MACE-MPA-0 (machine-learned potential) gives rutile GeO2 in P42/mnm a bulk modulus B0 of 204 GPa. Experiment gives it a bulk modulus of 265 GPa (rutile, single crystal, isothermal, K' assumed 4, diamond anvil cell XRD). PBE+D3(BJ) gives GaIn3Se2S2 in P3m1, No. 156 a bulk modulus B0 of 29 GPa. r²SCAN gives rhodium (Rh) in Fm-3m, No. 225 a bulk modulus B0 of 283 GPa. As measured, Rh (Fm-3m) has a bulk modulus of 270.5 GPa (fcc). r²SCAN predicts that mercury telluride (HgTe) in P3_221, No. 154 has a bulk modulus B0 of 14 GPa. When HgTe (F-43m) is measured, the bulk modulus is 42.2 GPa (quoted from Landolt-Börnstein). PBE+D3(BJ) predicts that GaInS2 in P6_3mc, No. 186 has a bulk modulus B0 of 32 GPa. MACE-MPA-0 (machine-learned potential) predicts that TiVHfN3 in P3m1, No. 156 has a bulk modulus B0 of 245 GPa. SevenNet-0 (machine-learned potential) gives PbSi3C4 in R3m, No. 160 a bulk modulus B0 of 156 GPa. PET-OMat-S (machine-learned potential) gives GeZrN2 in P4/mmm, No. 123 a bulk modulus B0 of 179 GPa.